Simulation summary

Within DFT-HSE06, Y2ScAlN4 in R-3m (+0.5% biaxial strain in the (10-10) plane) is found to have a calculated E_gap of 1.30 eV.
rhombohedral GeMgN₂ in R3̄m, No. 166 was studied in DFT-HSE06, where its calculated E_gap equals 3.75 eV. Measurements on GeMgN2 (Pna21) find a band gap of 4.28 eV (film, optical transmittance).
trigonal ordered Mg₀.₅Zn₀.₅Te in P3m1, No. 156 was studied in HSE06@PBE, where its calculated E_gap equals 2.30 eV.
Within r²SCAN+rVV10, orthorhombic CO₆Si₂ in C222, No. 21 is found to have a calculated E_gap of 6.48 eV.
Within PBE0@PBE, orthorhombic ordered Ge₀.₅Si₀.₅O₂ in C222₁, No. 20 (lattice fixed to that of SnSiO₄) is found to have a calculated E_gap of 6.77 eV.
trigonal O₄SiZr in P3̄m1, No. 164 was studied in HSE06@PBE, where its calculated E_gap equals 5.54 eV. Experiment gives O4SiZr (body-centred tetragonal, I41/amd) a band gap of 6.5 eV (approximate experimental value).
zincblende Si₀.₅Ge₀.₅ was studied in HSEsol, where its calculated E_gap equals 1.11 eV. In experiments on Si0.5Ge0.5 (alloy, amorphous), the optical gap is 1.43 eV (film, hydrogenated a-Si,Ge:H, about 50 at.% Ge, magnetron sputtered, Tauc plot).
Within DFT-PBE, cubic N₄NbSc₃ in Pm3̄m, No. 221 (lattice fixed to that of HfSc₃N₄) is found to have a calculated E_gap of 0.00 eV.
Within LAK, cubic perovskite O₃SnSr is found to have a calculated E_gap of 2.18 eV. Measurements on O3SnSr (Pnma) find a band gap of 4.1 eV.
trigonal ordered PbHg₁.₅Zn₁.₅S₄ in P3m1, No. 156 was studied in HSE06@PBE, where its calculated E_gap equals 0.91 eV.
Within r²SCAN+rVV10, monoclinic AlLa₂O₆Sc in C2/m, No. 12 (lattice fixed to that of La₂LuAlO₆) is found to have a calculated E_gap of 4.43 eV.
Within r²SCAN+rVV10, Cd5HgS3Se3 in Cm (+3% biaxial strain in the (001) plane) is found to have a calculated E_gap of 0.81 eV.